the U₂Co₂Sn (100) surface [P4/mbm, #127] (3.6 Å slab) was studied in optPBE-vdW, where its DOS within ~0.2 eV of EF equals 2.035 states/eV per atom, its spin polarization ratio near the Fermi energy equals 62.84 % and its maximum spin magnetic moment on a single atom equals 2.404 Bohr magnetons.
Cd₂HgSSe₂ [I4̄m2, #119] was studied in TASK, where its calculated smallest valence-to-conduction band gap at the same k-point equals 1.193 eV.
the MgAgF₄ (001) surface [P2₁/c, #14] (8.1 Å slab) was studied in SevenNet-0 (machine-learned potential), where its surface energy γ equals 0.38 J/m².
Ga₇SeN₈ [Cm, #8] (closely spaced dopants) was studied in DFT (LDA) (remark: doubtful: it includes the strain energy of another functional's geometry), where its E_int of the pair (< 0 for attraction) equals -1.120 eV.
CsCuCoS2 [I-4m2] was studied in MACE-MPA-0 (machine-learned potential), where its cell volume per atom equals 21.6 Å3/atom.
Within BEEF-vdW, the TiTa₂W₂Mo₄ (100) surface [C2/m, #12] (6.4 Å slab) is found to have a DOS within ~0.2 eV of EF of 0.910 states/eV per atom.
La₃Au₃Al₅Ga [Cm, #8] was studied in PET-OMat-S (machine-learned potential), where its B0 equals 69 GPa.
Cu₂HgGeSSe₃ [Cm, #8] was studied in HISS+SOC, where its calculated largest energy gap near the Fermi level equals 0.958 eV and its calculated occupied-unoccupied gap equals 0.958 eV.
Within r2SCAN+SOC, La substituting for Ba in Ba2Cu6P3 [P-62m] (1 in 6) is found to have a DOS within ~0.4 eV of EF of 0.232 states/eV per atom.
Within MACE-MPA-0 (machine-learned potential), SrIrBN [P4/nmm, #129] is found to have a VRH shear modulus G of 44.22 GPa, a VRH Young's modulus of 116.8 GPa, a stiffness matrix element C11 of 181.3 GPa, a stiffness matrix element C12 of 106.0 GPa, a stiffness matrix element C13 of 57.94 GPa and a stiffness matrix element C33 of 179.5 GPa.
Within HISS, the (11-20) surface of Co4ZnGa3 [R-3m] (4.0 Å film) (remark: doubtful: the cells may be in different spin or electronic states, so their differences needn't come from the stated change) is found to have an electron work function of 4.43 eV.
Within SevenNet-l3i5 (machine-learned potential), a neutral Mo vacancy (site 4 of 7) in WMo₇N₄ [Pmm2, #25] (24-atom cell, chemical potentials of the pure elements) is found to have a defect formation enthalpy ΔHf of 1.06 eV.
Within DFT-PBEsol, a neutral N interstitial in RuRh2 [P-3m1] (27-atom cell, Ru-rich) is found to have a defect formation enthalpy ΔHf of 0.98 eV.
A neutral Au-on-Cu antisite (next to 1 Au and 11 Cu) in AuCu₄ [Immm, #71] (supercell of 35 atoms, under copper-rich conditions) was studied in DFT-r2SCAN, where its defect formation enthalpy ΔHf equals -0.06 eV.
the HfGa₂ (100) surface [Cmmm, #65] (3.9 Å slab) was studied in DFT-r2SCAN, where its surface energy γ equals 1.72 J/m².
Within DFT-r2SCAN, the HfInSe₂ (112̄0) surface [R3m, #160] (7.2 Å slab) is found to have a DOS within ~0.2 eV of EF of 0.487 states/eV per atom.
Within evGW0@r2SCAN, a free-standing 2D crystal of HgTeSe₂ [C2/m, #12] (number of layers: 2) is found to have a calculated bandgap energy of 1.92 eV.
Within HSE06+D3, a sheet of Ga2Te5 [Cmc21] (2 layers) is found to have a calculated smallest valence-to-conduction band gap at the same k-point of 1.478 eV. Experimentally, Ga2Te5 (I4/m) has a smallest direct gap of 1.36 eV (film, optical absorption corrected for scattering).
A (001)-cut slab of Al₅Se₈ (≈10-Å-thick layer) was studied in DFT-PBEsol, where its DOS within ~0.2 eV of EF equals 0.347 states/eV per atom.
The (001) surface of BiF2Cl [Cmcm] (3.6 Å film) was studied in HSEsol, where its electron affinity equals 4.65 eV.
the EuZn₂Sn₂ (100) surface [P4/nmm, #129] (4.5 Å slab) was studied in PBEsol+SOC, where its maximum spin magnetic moment on a single atom equals 6.529 Bohr magnetons and its max. abs. orbital moment on a single atom equals 0.365 Bohr magnetons.
Within HLE16, S substituting for Br in HfVBr6 [P-31m] (1 in 18) is found to have a net magnetic moment of the simulation cell (spin only) of 8 Bohr magnetons and a maximum spin magnetic moment on a single atom of 2.922 Bohr magnetons.
Within DFT-r2SCAN, the NiAg₂Al₅ (112̄0) surface [R3m, #160] (4.3 Å slab) (remark: doubtful: the cells may differ in a second way, such as a distortion that only some of them made, so their differences needn't come from the stated change) is found to have an electron work function of 4.44 eV.
BaMnP [P4/nmm] was studied in DFT-r2SCAN, where its DOS within ~0.2 eV of EF equals 0.551 states/eV per atom, its spin polarization ratio near the Fermi energy equals -32.04 % and its maximum spin magnetic moment on a single atom equals 2.038 Bohr magnetons.
Within DFT-PBEsol, the ZrTi₃N₄ (100) surface [I4/mmm, #139] (4.3 Å slab) (remark: doubtful) is found to have a DOS within ~0.2 eV of EF of 0.478 states/eV per atom.
The (11-20) surface of Mg2Pb2SnS5 [R-3m] (3.9 Å film) was studied in DFT-PBEsol, where its calculated smallest valence-to-conduction band gap at the same k-point equals 2.116 eV.
Within RS-DDH, a neutral Te vacancy (site 1 of 4) in MgCd₇Te₈ [Fmm2, #42] (32 atoms per supercell) is found to have a calculated largest energy gap near the Fermi level of 1.855 eV and a calculated occupied-unoccupied gap of 1.855 eV.
La₂Co [R3̄m, #166] was studied in DFT-PBEsol, where its cell volume per atom equals 27.6 Å3/atom.
the Ti₈Ta₆Al (0001) surface [R3̄, #148] (11.2 Å slab) was studied in DFT-HSE06, where its electron work function equals 3.41 eV.
RuIr₂Cu₂Al₄ [I4̄m2, #119] was studied in optB88-vdW (remark: doubtful: it includes the strain energy of another functional's geometry), where its heat of formation equals -0.06 eV atom⁻¹.
CdHg₃SSe₃ [Amm2, #38] was studied in MACE-MPA-0 (machine-learned potential), where its VRH shear modulus G equals 12.45 GPa, its VRH Young's modulus equals 33.91 GPa, its maximum zone-centre vibrational frequency of the computational cell equals 214.0 cm⁻¹, its Cd₄SSe₃–Hg₄SSe₃ mixing energy (Amm2 endmembers as reference) equals -0.530 meV atom⁻¹, its Poisson's ratio (Hill) equals 0.361 and its polycrystalline P-wave velocity equals 2.898 km s⁻¹.
A (010)-cut slab of MgIn₃Sn₂ (around 14 Å in thickness, indices relative to the ordered structure's axes) was studied in DFT-PBEsol, where its calculated bandgap energy equals 0.00 eV.